Simulation summary

crystal	symmetry	system	experiment	functional	mean atomic volume [Å^3/atom]
B2NP	#115	under uniaxial strain of -1% in the [001] direction	-	GGA-PBEsol	8.6
MgCN2	#194	at 1.5 GPa	-	r²SCAN	10.6
Ba4BiTeSBr	#119	-	-	GGA-PBEsol	38.8
InGaPAs	Pmn21	-	-	PET-OMat-S (machine-learned potential)	25.1
scandium gallium bismuth sulfide (ScGaBi2S6)	#6	-	-	WC	24.1
SrOBr	#12	-	-	LDA	22.9
Zn3S2Se	#160	-	-	r²SCAN	20.6
copper oxide (CuO)	#131	under uniaxial strain of -1.2% in the [001] direction	unstrained CuO (C2/c): volume 10.11 Å³/atom (diffraction)	GGA-PBEsol	10.7
mercury zinc sulfide (Hg4ZnS5)	#119	under uniaxial strain of +1% in the [100] direction	-	HSE	24.7
Sc4PSe3	#221	-2% isotropic strain within the (111) plane	-	r²SCAN	19.5
KRhSSe	#160	-	-	r²SCAN	21.6
YPdZn2Al intermetallic	#44	-	-	GGA-PBEsol	17.8
PdIn2 intermetallic	#140	-	-	PET-MAD-S 1.6 (machine-learned potential)	20.4
SrNi2Si2	I4/mmm	-	-	r2SCAN+rVV10	16.5
Pb3Ge2SeTe4	#160	-	-	GGA-PBEsol	29.2
lithium indium chloride (Li2InCl3)	#71	-	-	BEEF-vdW	23.3
LaRh2Zn3 intermetallic	#191	under uniaxial strain of -1% in the [1-100] direction	-	r²SCAN	17.4
cubic perovskite BaMoO3	#221	under uniaxial strain of -2% in the [111] direction	-	LAK	13.6
magnesium lead tin sulfide (Mg2Pb2SnS5)	#160	at 4 GPa	-	SOGGA	20.6
CaOs2Al3 intermetallic	#123	-	-	r²SCAN	16.6
CaLaNi intermetallic	#63	-	-	vdW-DF-cx	27.6
Ga5P3As2	#8	at 3 GPa	-	LDA	20.1
antiperovskite Sr3SnO	#221	under uniaxial strain of +1.6% in the [001] direction	-	r²SCAN	27.5
Ga3BP4	#160	at 20 GPa	-	GGA-PBEsol	15.4